Task: estimate the r2SCAN result for La3Ni4Si4 (Immm).
Answer: formation energy from the elements -0.76 eV atom⁻¹

Q: What does r2SCAN give for the titanium aluminum carbide Ti8AlC4 (P6_3/mmc)?
A: The average surface energy of the equilibrium crystal shape is 2.391 J/m^2, the area fraction of the dominant facet family in the Wulff shape is 34 %, the flatness of the equilibrium crystal habit is 1.19, the elongation of the equilibrium crystal habit is 1, the equilibrium morphology sphericity is 0.93 and the formation energy at a particle size of 5 nm is -0.491 eV atom⁻¹.

Q: What does HSE06 with spin-orbit coupling where it matters, at 300 K give for Au2CdSiO4 (I-4)?
A: The HSE06 electron DOS mass is 0.54 m₀.

Task: estimate the HSE06 result for InCdAsTe (R3m).
Answer: computed band gap E_g 0.32 eV

Task: estimate the DD-r²SCANH with spin-orbit coupling result for Tl2SeS (Fmmm).
Answer: smallest vertical gap relative to the band gap E_g, both from DD-r2SCANH 0.41 eV

Q: What does r²SCAN+rVV10 give for the (21-30) facet of wurtzite ZnTe (P6_3mc)?
A: The surface energy σ is 0.40 J/m^2.
Measurements on ZnTe (F-43m) find a surface energy of 0.56 J/m² ((110) face, fracture energy, fracture experiments).

Task: estimate the r²SCAN+rVV10 result for the indium selenide In4Se3 (Pnnm) (spin-restricted).
Answer: mean atomic volume 27.7 Å³/atom

Q: What does r²SCAN+rVV10 give for the copper tin sulfide Cu3Sn3S8 (R-3m)?
A: The max. atomic moment is 0.37 μ_B, the magnetization is 0.04 T, the abs(P(E_F)) is 100 % and the FM stabilisation energy against the most favourable competing order is 15 meV per magnetic atom.

Q: What does HSE06 give for KAg23S8F8 (P1)?
A: The computed band gap E_g is 1.13 eV.

Q: What does r2SCAN give for the (10-1) facet of hafnium titanium nitride Hf5TiN6 (C2/m)?
A: The surface energy σ is 1.62 J/m^2.

Task: estimate the r2SCAN result for the (102) facet of calcium vanadium oxide Ca2V2O7 (P-1).
Answer: surface energy σ 0.62 J/m^2

Task: estimate the r²SCAN+rVV10, for its lowest face result for the bismuth telluride Bi3Te4 (R-3m).
Answer: surface formation energy per unit area 0.17 J/m^2 and electron work function 4.43 eV

Q: What does r²SCAN+D4 give for the (001) facet of BiSbOS2 (P4/nmm)?
A: The surface energy σ is 0.22 J/m^2.

Task: estimate the r2SCAN result for ReSn7Zn8Cu16S32 (I-4).
Answer: formation energy from the elements -0.55 eV atom⁻¹

Q: What does r2SCAN give for the silver aluminum chromium telluride AgAlCr4Te8 (F-43m)?
A: The shear elastic modulus is 25 GPa and the elastic modulus is 65 GPa.

Q: What does r2SCAN give for the (001) facet of zirconium niobium oxide ZrNbO4 (C2/m)?
A: The surface energy σ is 0.85 J/m^2.

Task: estimate the r²SCAN+rVV10 result for Ba2Mg17 (R-3m).
Answer: density ρ 2.27 g/cm³, energy above the convex hull of competing phases -13 meV/atom, cohesive energy 1.93 eV atom⁻¹ and DOS at E_F 0.51 per eV per atom

Task: estimate the HSE06 result for SnPO5H (P-1).
Answer: magnetization M 0.00 μB per atom

Task: estimate the RPBE result for the (101) facet of copper sulfide Cu5S4 (I-42m).
Answer: work function 5.70 eV

Q: What does r²SCANh give for the iron boride FeB2 (Pnma)?
A: The computed band gap E_g is 1.07 eV.

Task: estimate the PBEsol ΔSCF, scaled to measurement result for tetragonal LuLiF4.
Answer: estimated energy of the first Ce³⁺ 4f–5d absorption band 4.13 eV

Q: What does r²SCAN+rVV10 give for the hafnium zirconium nitride Hf2ZrN2 (R-3m)?
A: The shear elastic modulus is 146 GPa and the elastic modulus is 358 GPa.

Task: estimate the derived from HSE06, and from the study of doping limits (r²SCAN, against HSE06's band edges) result for Cd3BeSe4 (I-42m).
Answer: width of the Fermi-level window between the doping limits 2.73 eV

Task: estimate the r2SCAN result for a neutral Ga vacancy in CaGa2P2 (P63/mmc).
Answer: total magnetic moment difference (cell with one vacancy minus perfect cell) 0.00 μ_B

Task: estimate the r2SCAN result for the Lu-In compound Lu2In (P6_3/mmc).
Answer: bulk modulus B 64 GPa

Q: What does r²SCAN+rVV10 give for LiB6C (Amm2)?
A: The mean atomic volume is 7.4 Å³/atom.

Q: What does the study of adsorption in BEEF-vdW (on RPBE's structures) give for the (111) surface of TaZn2Ga (P4/mmm)?
A: The BEEF-vdW ensemble uncertainty in the H adsorption energy is 0.07 eV.

Task: estimate the r²SCAN+rVV10 result for the gadolinium yttrium oxide Gd5Y3O12 (I2_12_12_1).
Answer: mean atomic volume 15.3 Å³/atom

Task: estimate the r2SCAN result for the Zr-Cu-Cd compound ZrCu8Cd3 (R3m).
Answer: magnetization M 0.00 μB per atom

Task: estimate the r2SCAN result for Ga2TeS2 (I41md).
Answer: mean atomic volume 26.1 Å³/atom

Q: What does r²SCAN+U give for the (001) surface of Ca2FeSbO6 (P21/c)?
A: The surface energy σ is 1.38 J/m^2.

Task: estimate the r2SCAN result for interstitial magnesium in vanadium boride V3B2 (P4/mbm) (remark: with one B atom pushed out of its site, with the framework broken).
Answer: interstitial magnesium binding energy -8.58 eV